{"formula": "Cs2CuTaS4", "sg": "Fddd, no. 70", "xc": "r2SCAN+rVV10", "average volume per atom [Å^3/atom]": 30.1}
{"formula": "NdTi3Sb4", "sg": "Fmmm, no. 69", "xc": "GGA-PBE", "average volume per atom [Å^3/atom]": 22.5}
{"formula": "LiTl2GaF6", "sg": "Fm-3m, no. 225", "xc": "GGA-PBE", "average volume per atom [Å^3/atom]": 14.7}
{"formula": "Sr2(HSO4)2(SO4)", "sg": "C2/c, no. 15", "xc": "r2SCAN+rVV10", "average volume per atom [Å^3/atom]": 12.4}
{"formula": "Li2GeO3", "sg": "Cmc2_1, no. 36", "xc": "PBE0", "average volume per atom [Å^3/atom]": 10.6, "measured": "volume = 10.66 Å³/atom (diffraction)"}
{"formula": "Lu4Ru7Ge6", "sg": "Im-3m, no. 229", "xc": "GGA-PBE", "average volume per atom [Å^3/atom]": 16.8, "measured": "volume = 16.45 Å³/atom (diffraction)"}
{"formula": "Cs5Co2F12", "sg": "P2/m", "xc": "r2SCAN+U", "average volume per atom [Å^3/atom]": 20.2}
{"formula": "NdSmO3", "sg": "Cmc2_1, no. 36", "xc": "r²SCAN", "average volume per atom [Å^3/atom]": 15.4}
{"formula": "RbAg4Br5", "sg": "I-4, no. 82", "xc": "r²SCAN", "average volume per atom [Å^3/atom]": 33.7}
{"formula": "tetragonal AgGaS2", "xc": "r²SCAN", "average volume per atom [Å^3/atom]": 21.5, "measured": "volume = 21.15 Å³/atom (diffraction)"}
{"formula": "ilmenite-type NaBiO3", "xc": "r²SCAN", "average volume per atom [Å^3/atom]": 14.3, "measured": "volume = 14.31 Å³/atom (diffraction)"}
{"formula": "Mn2TlAsTe", "sg": "P3m1, no. 156", "xc": "r2SCAN+rVV10", "average volume per atom [Å^3/atom]": 26.5}